When Rh2Th2O7 (Fd-3m) is calculated with DFT-HSE06, the theoretical smallest direct band-gap energy E$_g$,dir is 3.24 eV and the bandgap calculated with spin–orbit coupling (SOC) is 2.76 eV.
We ran DFT-HSE06 on U$_3$(BO$_3$)$_2$Cl$_{12}$ (R$\bar{3}$) and found that its theoretical smallest direct band-gap energy E$_g$,dir is 2.96 eV and its bandgap calculated with spin–orbit coupling (SOC) is 2.70 eV.
When CuAl3P2Se2 (P-4m2) is calculated with DFT-HSE06, the theoretical smallest direct band-gap energy E$_g$,dir is 1.92 eV, the D$_{calc}$ is 3.57 g/cc and the energy relative to the most stable decomposition products is 8 meV atom⁻¹.
We ran r2SCAN+rVV10 on Ba2GdO3I (P4/nmm) and found that its theoretical smallest direct band-gap energy E$_g$,dir is 3.51 eV.
When Ag$_2$CdSiTeS$_3$ (Cm) is calculated with DFT-HSE06, the theoretical smallest direct band-gap energy E$_g$,dir is 1.71 eV.
When CsMg4As3 (P4/mmm) is calculated with DFT-HSE06, the theoretical smallest direct band-gap energy E$_g$,dir is 1.94 eV and the bandgap calculated with spin–orbit coupling (SOC) is 1.77 eV.
When BaCdSiTe$_4$ (I222) is calculated with DFT-HSE06, the theoretical smallest direct band-gap energy E$_g$,dir is 1.43 eV and the bandgap calculated with spin–orbit coupling (SOC) is 1.22 eV.
When PbSm2ZrO7 (Imma, No. 74) is calculated with DFT-HSE06 (remark: 4f levels left out), the theoretical smallest direct band-gap energy E$_g$,dir is 3.60 eV.
When Sn$_3$WO$_6$ (R3) is calculated with rev-vdW-DF2, the theoretical smallest direct band-gap energy E$_g$,dir is 1.46 eV.
When Al0.75Ga0.25N (alloy, wurtzite, P63mc) is measured, the band gap is 5.25 eV (film, 300 K, deep-UV photoluminescence). When GaAl3N4 (Pmn21) is calculated with DFT-HSE06, the theoretical smallest direct band-gap energy E$_g$,dir is 5.00 eV.
When Ca$_{10}$O(AsO$_4$)$_6$ (P$\bar{6}$) is calculated with DFT-HSE06, the theoretical smallest direct band-gap energy E$_g$,dir is 3.86 eV and the bandgap calculated with spin–orbit coupling (SOC) is 3.86 eV.
When Mg6B14O26(SO4) (R3) is calculated with DFT-HSE06, the theoretical smallest direct band-gap energy E$_g$,dir is 5.64 eV.
We ran HSE06+D3 on Ba$_3$CaAs$_2$F$_2$ (P2$_1$) and found that its theoretical smallest direct band-gap energy E$_g$,dir is 2.25 eV, its bandgap calculated with spin–orbit coupling (SOC) is 2.15 eV, its D$_{calc}$ is 5.00 g/cc and its energy relative to the most stable decomposition products is 29 meV atom⁻¹.
When PdIn$_2$O$_4$ (P2$_1$/c) is calculated with DFT-HSE06, the theoretical smallest direct band-gap energy E$_g$,dir is 2.74 eV and the bandgap calculated with spin–orbit coupling (SOC) is 2.00 eV.
When SrAg$_2$O$_2$ (P4$_1$2$_1$2) is calculated with DFT-HSE06, the theoretical smallest direct band-gap energy E$_g$,dir is 2.59 eV and the bandgap calculated with spin–orbit coupling (SOC) is 2.55 eV.
We ran DFT-HSE06 on MgHf$_7$O$_6$N$_6$ (Pa$\bar{3}$) and found that its theoretical smallest direct band-gap energy E$_g$,dir is 3.23 eV.